First-principles data

| Formula | Symmetry | System | Theory | Remark | Result | measured |
|---|---|---|---|---|---|---|
| body-centered cubic V | - | uniaxial strain ε = +0.75% along [111] | TASK | - | mean Fermi velocity 4.322 10⁵ m/s; Drude plasma energy (mean over directions) 8.373 eV; Drude plasma energy (in the basal plane) 8.339 eV; Drude plasma energy (along c) 8.438 eV; resistivity times mean free path, ρλ (mean over directions) 3.535 10⁻¹⁶ Ω m²; resistivity times mean free path, ρλ (in the basal plane) 3.566 10⁻¹⁶ Ω m² | unstrained V (Im-3m): plasma energy 5.29 eV (from infrared Drude fit, optical), plasma energy 4.9 eV (295 K, Drude fit) |
| Ti3Sn | Pm-3m | - | DFT-PBEsol | doubtful | mean Fermi velocity 1.914 10⁵ m/s | - |
| MgNiPtZn | F-43m | on the lattice of MgIrPtZn | DFT (LDA) | doubtful | mean Fermi velocity 5.490 10⁵ m/s | - |
| Ti3Te | Pm-3m | - | DFT (r2SCAN) | doubtful | mean Fermi velocity 2.518 10⁵ m/s | - |
| MgTiPt2 | P4/mmm | - | DFT (r2SCAN) | doubtful | mean Fermi velocity 5.520 10⁵ m/s | - |
| MgMoRh2 | P4/mmm | - | BLYP | doubtful | mean Fermi velocity 4.811 10⁵ m/s | - |
| L12 Ni3Ge | Pm-3m | -1.5% equibiaxial strain in (111) | rSCAN | - | mean Fermi velocity 1.564 10⁵ m/s | - |
| ordered AlGe0.5Si0.5 | Cm | - | hybrid DFT (HSE06) | doubtful | mean Fermi velocity 9.481 10⁵ m/s | - |
| MoAg | P21/m | - | SCAN | doubtful | mean Fermi velocity 5.016 10⁵ m/s | - |
| ZrPb | Cmcm | - | WC | doubtful | mean Fermi velocity 3.132 10⁵ m/s | - |
| AgCu3 | Pmmm | - | hybrid DFT (HSE06) | doubtful | mean Fermi velocity 12.87 10⁵ m/s | - |
| AgInS2 | P3m1 | lattice fixed to that of AgInSe2 | DFT-PBEsol | - | mean Fermi velocity 2.705 10⁵ m/s; Drude plasma energy (mean over directions) 1.858 eV; Drude plasma energy (in the basal plane) 2.203 eV; Drude plasma energy (along c) 0.803 eV; resistivity times mean free path, ρλ (mean over directions) 55.81 10⁻¹⁶ Ω m²; resistivity times mean free path, ρλ (in the basal plane) 39.27 10⁻¹⁶ Ω m² | - |
| B2 MnPd | Pm-3m | -1% equibiaxial strain in (110) | DFT (LDA) | not the ground state; doubtful | mean Fermi velocity 4.265 10⁵ m/s | - |
| ScZrRuCu | F-43m | - | revTPSS | doubtful | mean Fermi velocity 4.122 10⁵ m/s | - |
| TiNbGaAl | Pmmm | +2% equibiaxial strain in (100) | hybrid DFT (HSE06) | - | mean Fermi velocity 6.119 10⁵ m/s; energy relative to the unstrained cell 4.420 meV/atom; mean in-plane stress, positive in tension 1.981 GPa | - |
| Ru2AlCu | R-3m | lattice fixed to that of Ru2NiCu | hybrid DFT (HSE06) | - | mean Fermi velocity 4.065 10⁵ m/s | - |